Calculated properties

| Crystal | Symmetry | System | Method | Remark | Result | experiment |
|---|---|---|---|---|---|---|
| MoS2 | - | substitutional Sb on the Mo site in a sheet, 1 in 12 | PBE | - | calculated width of the largest electronic gap close to EF 0.748 eV; calculated E_LUMO − E_HOMO 0.000 eV | - |
| GeSi7 | R3m | substitutional Sb on the Ge site, 1 in 4 | PBE | - | calculated width of the largest electronic gap close to EF 0.546 eV; calculated E_LUMO − E_HOMO 0.000 eV | - |
| MnCr2O4 | I41md | neutral vacancy on the O sublattice (site 2 of 2), 28-atom cell | BLYP | - | calculated width of the largest electronic gap close to EF 0.894 eV; calculated E_LUMO − E_HOMO 0.894 eV | undoped MnCr2O4 (Fd-3m): band gap = 2.5 eV (single crystal, 10 K, optical conductivity onset from reflectivity) |
| W4Se5S3 | Cm | neutral vacancy on the S sublattice (site 1 of 3), 24-atom cell | PBE+D3(BJ) | - | calculated width of the largest electronic gap close to EF 0.599 eV; calculated E_LUMO − E_HOMO 0.599 eV | - |
| Ga2S2Te | I41md | substitutional Pb on the Ga site, 1 in 12 | PBE0 | doubtful | calculated width of the largest electronic gap close to EF 1.379 eV | - |
| GeSiO4 | P-421m | - | PBE | - | calculated width of the largest electronic gap close to EF 2.540 eV; calculated E_LUMO − E_HOMO 2.540 eV | - |
| Ge5SiAsP5 | - | substitutional S on the P site (site 2 of 5) in a sheet, 6.67% S | PBE | - | calculated width of the largest electronic gap close to EF 1.283 eV; calculated E_LUMO − E_HOMO 0.000 eV | - |
| MgHgTe2 | R3m | neutral vacancy on the Te sublattice (next to 1 Hg and 3 Mg), 28-atom cell | HSE06@PBE | - | calculated width of the largest electronic gap close to EF 1.364 eV; calculated E_LUMO − E_HOMO 1.364 eV | - |
| beta-Si3N4 | - | substitutional Al on the Si site, 1 in 12 | PBEsol | - | calculated width of the largest electronic gap close to EF 4.147 eV; calculated E_LUMO − E_HOMO 0.000 eV | undoped Si3N4 (amorphous): band gap = 5.0 eV (approximate value) |
| LiAlO2 | P41212 | neutral Al vacancy, 32-atom cell | r²SCAN+rVV10 | - | calculated width of the largest electronic gap close to EF 4.155 eV; calculated E_LUMO − E_HOMO 0.638 eV | - |
| LiC | Immm | substitutional Mg on the Li site, 1 in 16 | PBE | - | calculated width of the largest electronic gap close to EF 3.073 eV; calculated E_LUMO − E_HOMO 0.000 eV | - |
| Al2CTe | R3m | neutral O interstitial, 64-atom cell | HSE06 | doubtful: the step to a band edge, which was taken from another method's bands, may not hold here | calculated width of the largest electronic gap close to EF 0.411 eV; calculated E_LUMO − E_HOMO 0.411 eV | - |